r2SCAN+rVV10 gives HfPd2Pt in No. 123 a V/N of 15.7 Å³/atom.
optB88-vdW predicts that Ag3In in No. 25 (remark: doubtful: it relaxed to a cell whose proportions differ from the given one's by over 8%) has a V/N of 18.9 Å³/atom. As measured, Ag3In (Pm-3m) has a volume of 17.79 Å³/atom (diffraction).
HSE06 predicts that Mo3Ta in No. 71 has a V/N of 16.0 Å³/atom.
PBEsol gives Ti4Zr4Bi3Sb in Amm2 a V/N of 21.2 Å³/atom.
PET-OMAD-S (machine-learned potential) predicts that CdO16W4Zn3 in No. 3 has a V/N of 11.3 Å³/atom.
vdW-DF-C09 gives ordered Mg0.5Zn0.5O in No. 115 a V/N of 12.0 Å³/atom.
PBEsol predicts that CuInMgRh in No. 47 has a V/N of 15.5 Å³/atom.
HISS gives NbRu2Zn in Fm-3m (at 10 GPa) a V/N of 13.8 Å³/atom.